PET-OMATPES (a learned potential that was trained on r2SCAN), at its own relaxed structure and not DFT's run on aluminum hydride AlH3 (R-3c, No. 167) finished: E_form = -0.1 eV/atom [experiment: formation enthalpy -11.4 kJ/mol (hexagonal, 298 K)]
HSE06+D3 run on zinc-blende InSb (F-43m) (remark: of the electrons alone, at long wavelengths) finished: refractive index (RI) = 3.62, optical anisotropy Δn = 0.000 [experiment: refractive index 4.2 (zincblende, at 7000 nm, near band-gap wavelength)]
revPBE run on mercury telluride HgTe (F-43m, No. 216) finished: length of lattice vector a = 6.727 angstrom [experiment: a = 6.461 Å (zinc-blende)]
r2SCANh run on gadolinium arsenide GdAs (Fm-3m, No. 225) finished: length of lattice vector a = 5.891 angstrom [experiment: a = 5.864 Å]
PBE+D3 run on Ag3PO4 (P-43n, No. 218) finished: length of lattice vector a = 6.034 angstrom [experiment: a = 6.004 Å (diffraction structure determination)]
rev-vdW-DF2 run on palladium chromium oxide PdCrO2 (R-3m, No. 166) finished: cell volume per atom = 11 A^3/atom
r2SCAN run on rock salt LaSe (Fm-3m, No. 225) finished: E_form = -2.3 eV/atom [experiment: formation enthalpy -2.099 eV/atom (cubic, 298 K)]
LDA run on lithium aluminum oxide LiAlO2 (P4_12_12, No. 92) finished: cell volume per atom = 10 A^3/atom [experiment: volume 10.43 Å³/atom (345 K, diffraction)]